Computed values

crystal  space group  system  theory  cell volume per atom [Å³/atom]  experimental value
SnCdSTe  Cm  1.5 GPa  r2SCAN  26  -
Cl  Cmce  at 1.5 GPa  vdW-DF-cx  22  Cl (Cmce) at ambient pressure: volume 29.12 Å³/atom (160 K, diffraction)
Sn₃TiS₄Te₄  C2  (100) biaxial strain, ε = -1.5%  r2SCAN  28  -
copper calcium telluride (Cu₃CaTe₄)  P4̄3m  -  r2SCAN  26  -
intermetallic AgInGa₅  P4/mmm  (110) biaxial strain, ε = +2.4%  r2SCAN+SOC  20  -
Sb₄SeS  P3̄m1  -  r2SCAN+rVV10  27  -
BeCdHgS3  P3m1  -  r2SCAN  22  -
manganese boride (Mn₅B₆)  Cmmm  without spin polarization  PBEsol  8  -
thortveitite-type scandium pyrosilicate  -  7.5 GPa  PET-MAD-S 1.6 (machine-learned potential)  11  Sc2Si2O7 (C2/m) at ambient pressure: volume 11.47 Å³/atom (diffraction)
intermetallic MgPt₅Sn  P4/mmm  -  rVV10  18  -
Ge₃Si₄C₃  Cm  (100) biaxial strain, ε = +1%  PBEsol  14  -
Mn4Ru8SbAs3  Pm-3m  -2.25% uniaxial strain along [001]  PBEsol  13  -
Ga₂GeN  P6₃/mmc  9 GPa  BEEF-vdW  13  -
Cr3Si-type PtMo₃  -  -  EAM (force field)  16  volume 15.50 Å³/atom (diffraction)
Pt5AuP  P4/mmm  -  AM05  15  -
platinum zinc germanide (Pt₂ZnGe₂)  P3̄m1  -  PBEsol  17  -
iridium indium bismuth oxide (IrIn₂BiO₈)  Cmmm  (001) biaxial strain, ε = -0.8%  r2SCAN  13  -
intermetallic MgPd₂Ag  Fm3̄m  -  r2SCAN  16  -
WTaGe₂Si₂  C2/m  2.5 GPa  SevenNet-0 (machine-learned potential)  15  -
intermetallic Ni₈AgAu  P2/m  -  PBEsol  12  -
SnPTe₃  P2₁/m  -  PBEsol  29  -
intermetallic La₃Ag₃Bi₄  I4̄3d  -  MACE-MPA-0 (machine-learned potential)  28  -
intermetallic LiNi₂  Imma  -  HSE06  11  -
C10H10Br4  P21/c  at 2 GPa  r2SCAN+D3(BJ)  11  C10H10Br4 (P21/c) at ambient pressure: volume 12.87 Å³/atom (298 K, diffraction)